HfMoO5 (No. 12), Cm site ordering, fraction of unlike pairs = 86% | PBEsol (remark: doubtful) | hole effective mass m_h* harmonically averaged over directions: 2.029 m0
ordered Mo0.25W0.75Te2 (No. 44), uniaxial ε_[001] = -2.25%, ε_⊥ = 0 | r²SCAN | hole effective mass m_h* harmonically averaged over directions: 0.532 m0
BaAl2HfO6 (No. 155) | RPBE | hole effective mass m_h* harmonically averaged over directions: 1.103 m0
BiSb3S6, isolated sheet | GLLB-SC | hole effective mass m_h* harmonically averaged over directions: 0.778 m0
Al2BN3 (No. 186) | PBEsol | hole effective mass m_h* harmonically averaged over directions: 0.788 m0
BaSrTi2O6 (Cm), +1.5% biaxial strain in the (001) plane | PBE | hole effective mass m_h* harmonically averaged over directions: 1.374 m0 | elastic strain energy: 1.010 meV per atom | ⟨σ_∥⟩ (tension positive): 1.171 GPa
Ga3AlN4 (Pm), +4.5% shear strain between [010] and [001] | LDA | hole effective mass m_h* harmonically averaged over directions: 0.531 m0
sinoite (Si2N2O), uniaxial strain ε = +1.2% along [100] | PBE | hole effective mass m_h* harmonically averaged over directions: 2.117 m0
ZnSiN2 (No. 160) | PBE | hole effective mass m_h* harmonically averaged over directions: 0.589 m0 | G_H: 91.10 GPa | Young's modulus E in the Hill approximation: 231.1 GPa | elastic constant C11: 310.8 GPa | elastic constant C12: 106.8 GPa
6H-ZnSe (P63mc), +3% uniaxial strain along [1-100], other dimensions held | r²SCAN | hole effective mass m_h* harmonically averaged over directions: 0.295 m0; vs observed: unstrained ZnSe (zincblende, F-43m): hole mass 0.6 m_e
B1 CaTe | PBEsol | hole effective mass m_h* harmonically averaged over directions: 0.318 m0
ordered GeS0.125Se0.875 (No. 6), biaxially strained by +3% in the (001) plane | LAK | hole effective mass m_h* harmonically averaged over directions: 0.503 m0
BaTiO3 (I4/m), +1% biaxial strain in the (001) plane | AM05 | hole effective mass m_h* harmonically averaged over directions: 2.275 m0
Ba3ZrHf2O9 (P4/mmm) | PBEsol (remark: doubtful) | hole effective mass m_h* harmonically averaged over directions: 1.790 m0
Sc2AlBN4 (No. 6) | r²SCAN | hole effective mass m_h* harmonically averaged over directions: 2.127 m0
Ti2Si3C5 (No. 156), uniaxial strain ε = -0.5% along [0001] | LDA | hole effective mass m_h* harmonically averaged over directions: 0.822 m0 | elastic strain energy: 0.276 meV per atom | tension-positive uniaxial stress: -1.605 GPa
BaCaF2Cl2 (No. 166), under 2 GPa | LDA | hole effective mass m_h* harmonically averaged over directions: 3.437 m0
Mo4Se4TeS3 (Cm), +3% uniaxial strain along [100] | GFN1-xTB (tight binding) (remark: doubtful) | hole effective mass m_h* harmonically averaged over directions: 1.661 m0
Ge3Si3N8 (R3) | RPBE (remark: doubtful) | hole effective mass m_h* harmonically averaged over directions: 1.551 m0
CaB2PtO6 (No. 148) | PW91 | hole effective mass m_h* harmonically averaged over directions: 2.323 m0
CsRbPbCl6 (No. 216) | PBEsol (remark: doubtful) | hole effective mass m_h* harmonically averaged over directions: 1.486 m0
PbFCl-type BiOBr, uniaxial ε_[100] = +1.5%, ε_⊥ = 0 | r2SCAN+D4 (remark: doubtful) | hole effective mass m_h* harmonically averaged over directions: 1.080 m0
HfZr3S8 (Pmm2) | PBEsol (remark: doubtful) | hole effective mass m_h* harmonically averaged over directions: 0.349 m0
CdI2, isolated sheet, strained +2% along both in-plane axes | GLLB-SC | hole effective mass m_h* harmonically averaged over directions: 0.681 m0
ScAlO3 perovskite, uniaxial ε_[001] = +3%, ε_⊥ = 0 | PBEsol (remark: doubtful: the differences between the cells may be largely numerical noise or rounding) | hole effective mass m_h* harmonically averaged over directions: 1.074 m0
Hf2TiO6 (Immm) | PBE (remark: doubtful) | hole effective mass m_h* harmonically averaged over directions: 0.664 m0
B-Nb2O5 (C2/c), +1.6% uniaxial strain along [010], other dimensions held | PBEsol (remark: doubtful) | hole effective mass m_h* harmonically averaged over directions: 2.713 m0
Ca2TiSnO6 (No. 123) | mBJ | hole effective mass m_h* harmonically averaged over directions: 1.422 m0
CaMg2Bi2 (No. 164), uniaxial strain ε = +1.5% along [0001] | LDA (VWN) | hole effective mass m_h* harmonically averaged over directions: 0.088 m0; vs observed: unstrained CaMg2Bi2 (P-3m1): hole mass 0.46 m_e (single crystal, density-of-states mass from room-temperature Seebeck and Hall data)
HfZr2TiSe8 (Amm2) | vdW-DF (remark: doubtful) | hole effective mass m_h* harmonically averaged over directions: 0.315 m0
NaLiClBr (No. 160) | PBE (remark: doubtful) | hole effective mass m_h* harmonically averaged over directions: 1.047 m0
Ba6SiGeO10 (No. 121), biaxially strained by -1% in the (110) plane | PBEsol (remark: doubtful) | hole effective mass m_h* harmonically averaged over directions: 1.116 m0